When Cs4SnGeCl12 in #166 is calculated with PET-OMat-S (machine-learned potential) (remark: without LO-TO splitting), the maximum zone-center phonon frequency (no LO-TO splitting) is 302 cm⁻¹.
We ran PBE+D3(BJ) on TiSnS4 in #10 and found that its average Ti-site bond length (6 nearest neighbors) is 2.450 Å.
We ran rVV10 on orthorhombic GeSe and found that its lowest optical phonon frequency at Γ (imaginary shown as negative) is 23.26 cm⁻¹.
We ran PBEsol on rock-salt LiCl in #225 ((110) plane strained biaxially by +0.8%) and found that its static dielectric constant ε0 is 12.0. Experimentally, unstrained LiCl (Fm-3m) has a static permittivity of 11.05 (static).
When In4SeS3 in #1 ((001) in-plane biaxial strain of +1.5%, no out-of-plane cell relaxation) is calculated with r2SCAN+D4, the computed Eg is 1.60 eV.
We ran GFN1-xTB (tight binding) on SiGe in R3m (+0.5% biaxial strain in the (11-20) plane) (remark: doubtful: the gap is so narrow that the bands may be inverted) and found that its hole effective mass mh* harmonically averaged over directions is 0.166 m_e.
We ran PET-OMat-S (machine-learned potential) on Pt2Ni2GeSi3 in #6 ((100) plane strained biaxially by +1.6%) and found that its strain energy is 3.621 meV/atom and its mean biaxial stress (tension positive) is 2.450 GPa.
We ran HSE06 on KSrLaTeO6 in #216 (same cell size and shape as AgSrLaTeO6) and found that its computed Eg is 4.90 eV.
We ran LDA on ScTaO4 in #115 and found that its computed smallest valence-to-conduction band gap at the same k-point is 2.954 eV.
We ran PBE on Na2ZrWCl6 in P-3m1 and found that its mean atomic volume is 26.0 Å³/atom.
We ran PET-OMat-S (machine-learned potential) on Al2AsSb in #156 and found that its mean atomic volume is 26.8 Å³/atom.
When alpha-Si3N4 (uniaxial [11-20] strain of +1.6%) is calculated with GFN1-xTB (tight binding) (remark: doubtful), the hole effective mass mh* harmonically averaged over directions is 2.350 m_e.
When Ba2TiSnO6 in P4/mmm (-3% biaxial strain in the (110) plane) is calculated with PET-OMat-S (machine-learned potential), the strain energy is 26.51 meV/atom and the mean biaxial stress (tension positive) is -10.75 GPa.
We ran r2SCAN on InGaAlP3 in #156 (remark: without LO-TO splitting) and found that its maximum zone-center phonon frequency (no LO-TO splitting) is 439 cm⁻¹.
When GeZrO4 in #65 is calculated with PW91 (remark: without LO-TO splitting), the maximum zone-center phonon frequency (no LO-TO splitting) is 756 cm⁻¹. Measurements on GeZrO4 (I41/a) find a highest zone-centre phonon of 802 cm⁻¹ (powder, Raman spectroscopy).
We ran PET-OMat-S (machine-learned potential) on Ni2AgSn in #225 ((110) plane strained biaxially by +2.4%) and found that its mean atomic volume is 15.1 Å³/atom.
We ran PBEsol on Sr3Ru2O5Br2 in I4/mmm (-1.5% biaxial strain in the (001) plane) and found that its relative change in the (001) interplanar spacing is 3.664 %.
We ran LDA on InS in #140 (uniaxial [110] strain of -1.5%) and found that its mean atomic volume is 23.1 Å³/atom. In the lab, unstrained InS (Pnnm) shows a volume of 23.29 Å³/atom (diffraction).
When Ti2ZrMoC4 in C2/m (+0.75% biaxial strain in the (001) plane) is calculated with r2SCAN, the average DOS within approximately ±0.2 eV of the Fermi level is 0.332 states/eV per atom, the strain energy is 2.163 meV/atom and the mean biaxial stress (tension positive) is 4.363 GPa.
When Ti2VMn2Zn3 in Amm2 (+3% biaxial strain in the (001) plane, other dimensions held) is calculated with revPBE (remark: doubtful), the net magnetization is 0.52 μ_B/atom.
We ran rev-vdW-DF2 on MnNiSb2S6 in C2 and found that its mean atomic volume is 20.4 Å³/atom.
We ran SevenNet-l3i5 (machine-learned potential) on ScZnInO4 in #160 ((0001) plane strained biaxially by +2%) and found that its strain energy is 8.680 meV/atom and its mean biaxial stress (tension positive) is 5.114 GPa.
When Cs2TlBiCl6 in #225 (same cell size and shape as Cs2TlBiBr6) is calculated with PW91, the computed Eg is 2.71 eV.
We ran r2SCAN on InGa3AlSbAs4 in #8 and found that its mean atomic volume is 25.1 Å³/atom.
We ran vdW-DF-cx on SnGeSeTe in #160 and found that its computed Eg is 0.27 eV.
When Pt7PdGeSi7 in Pm (+1.5% uniaxial strain along [001]) is calculated with PBEsol, the mean atomic volume is 15.1 Å³/atom.
When NiCuAl in #119 is calculated with EAM (force field) (remark: doubtful), the C11 is 105.5 GPa, the C12 is 112.9 GPa, the C13 is 103.7 GPa, the C33 is 114.8 GPa and the C44 is -3.36 GPa.
When In2NBr in #160 is calculated with PET-OMAD-S+D3(BJ) (machine-learned potential) (remark: without LO-TO splitting), the maximum zone-center phonon frequency (no LO-TO splitting) is 539 cm⁻¹.
We ran rev-vdW-DF2 on Nb4C3N in #25 (remark: doubtful: it includes the strain energy of another functional's geometry) and found that its relative energy E_rel (reference: Fmm2 ordering) is -0.278 meV/atom.
When Au2S in #224 is calculated with SevenNet-0+D3(BJ) (machine-learned potential), the lowest optical phonon frequency at Γ (imaginary shown as negative) is 22.73 cm⁻¹.
When HfZrRuN3 in #11 (same cell size and shape as HfZrNbN3) is calculated with PBE (remark: doubtful), the average DOS within approximately ±0.4 eV of the Fermi level is 0.371 states/eV per atom.
We ran LDA on ScP2S4Br in #123 and found that its average DOS within approximately ±0.2 eV of the Fermi level is 0.287 states/eV per atom.